DFT results

## Pb4SnSe4Te (space group R3m)
HSE06 results
theoretical electronic band gap: 0.51 eV
lab value: Pb4SnSe4Te (alloy, Fm-3m): band gap = 0.14 eV (300 K, handbook value)

## scheelite-type ScVO₄, -2.4% uniaxial strain along [110], other dimensions held
PBEsol results
theoretical electronic band gap: 2.26 eV
lab value: unstrained ScVO4 (I41/amd): optical gap = 3.49 eV (77 K, lowest band of the luminescence excitation spectrum)

## Au6 Bi1 Sn1 (space group Pmm2)
PBEsol results
bulk elastic modulus: 92 GPa

## Al1 B5 N4 P2 (space group P-6m2)
GFN1-xTB (tight binding) results
cell volume per atom: 12.3 Å³/atom

## C4 Cr4 Mo2 Nb1 Zr1 (space group I4mm)
PBEsol results
cell volume per atom: 11.3 Å³/atom

## As2 Cu4 Sc1 (space group P4₂/mnm)
LDA results
N(E) within ~0.4 eV of EF: 0.312 states/eV per atom

## Ru4RhNi (space group P3m1), at 2.5 GPa
HSE06 results
theoretical electronic band gap: 0.00 eV

## MgScInSiO6 (space group R3), on the lattice of MgAlInSiO6
PBEsol results
remark: doubtful
orientationally averaged effective hole mass (harmonic average): 3.057 m₀

## Al6 Ga1 N8 Sc1 (space group P3m1)
SevenNet-0+D3(BJ) (machine-learned potential) results
cell volume per atom: 11.0 Å³/atom

## Mn2 Mo1 N1 (space group P-6m2)
HSE06 results
theoretical electronic band gap: 0.00 eV

## As3 In8 P4 Sb1 (space group P3m1)
MACE-MPA-0 (machine-learned potential) results
bulk elastic modulus: 56 GPa

## Ag4Au5Zn (space group P2/m), +1% uniaxial strain along [100]
HSE06 results
theoretical electronic band gap: 0.00 eV

## Pd4 Rh1 Zn5 (space group P4/mmm), +1% uniaxial strain along [001]
vdW-DF2 results
N(E) within ~0.2 eV of EF: 0.327 states/eV per atom
strain energy per atom: 0.281 meV per atom
axial stress under uniaxial loading (tensile positive): 0.749 GPa

## Al1 K1 O4 Si1 (space group I-4), -0.5% biaxial strain in the (001) plane
mBEEF results
theoretical smallest valence-to-conduction band gap at the same k-point: 5.415 eV

## P1 Sc2 Se1 (space group Pmmn), +1.5% biaxial strain in the (001) plane, other dimensions held
optPBE-vdW results
N(E) within ~0.2 eV of EF: 0.393 states/eV per atom
strain energy per atom: 5.636 meV per atom
direction-averaged in-plane stress σip (positive for tension): 3.012 GPa

## Ag5Li3 (space group P4/mmm), at 3 GPa
HSE06 results
N(E) within ~0.2 eV of EF: 0.268 states/eV per atom